When rhombohedral Sn2ZnCdO6 (R3, No. 146) is calculated with r2SCAN+rVV10, the mean atomic volume is 12.0 A^3/atom.
Measurements on unstrained InAgO2 (3-layer polytype, R-3m) find a smallest direct gap of 3.0 eV (powder, diffuse reflectance). When 3R-InAgO2 (+1.6% biaxial strain in the (11-20) plane, other dimensions held) is calculated with DFT-PBEsol (remark: doubtful: the gap is so narrow that the bands may be crossed or inverted), the calculated minimum direct band gap is 0.842 eV.
We ran DFT-PBEsol on tetragonal CoSi2 (I4/mcm, No. 140) and found that its DOS within ~0.4 eV of EF is 0.360 states/eV per atom.
We ran BEEF-vdW on cubic CoFeTaSi (F-43m, No. 216) (remark: without LO-TO splitting) and found that its ω_max(Γ) is 282 cm^-1.
When trigonal HfY2N3 (P-3m1, No. 164) is calculated with PET-OMAD-S (machine-learned potential), the bulk elastic modulus is 198 GPa.
When tetragonal TiCuNi2 (I4/mmm, No. 139) is calculated with DFT-r2SCAN, the electron-phonon resistivity at 300 K is 10.7 uOhm cm.
When Sr2Sc2O2S3 (C2/m) is calculated with MACE-MPA-0+D3(BJ) (machine-learned potential), the mean atomic volume is 19.0 A^3/atom.
When Mg2CdZn2O5 (I-4m2) is calculated with DFT-PBEsol, the hole eff. mass (directional harmonic avg.) is 0.826 m_e, the modulus of rigidity (Hill average) is 35.24 GPa, the Hill Young's modulus EH is 96.68 GPa, the single-crystal elastic constant C11 is 194.4 GPa and the single-crystal elastic constant C12 is 70.20 GPa.
When Cs3RbHFBr2 (Pm) is calculated with DFT-r2SCAN, the one-third of the trace of the high-frequency dielectric tensor is 2.534 and the directionally averaged long-wavelength refractive index is 1.592.
We ran DFT-r2SCAN on Na2La4Ta2S11O (P1) and found that its one-third of the trace of the high-frequency dielectric tensor is 6.881 and its directionally averaged long-wavelength refractive index is 2.623.
When rhombohedral MoTl6O12 (R-3, No. 148) is calculated with r2SCAN+rVV10, the effective mass of electrons is 0.18 m_e.
When rhombohedral AlInPAs (R3m, No. 160) is calculated with DFT-r2SCAN, the lowest zone-centre optic mode frequency (negative when imaginary) is 65.07 cm^-1, the average lattice thermal conductivity at 300 K is 38.66 W m⁻¹ K⁻¹, the phonon thermal conductivity κph in the plane normal to c at 300 K is 41.19 W m⁻¹ K⁻¹, the c-axis lattice thermal conductivity at 300 K is 33.59 W m⁻¹ K⁻¹ and the average lattice thermal conductivity of the isotopically pure crystal at 300 K is 38.76 W m⁻¹ K⁻¹.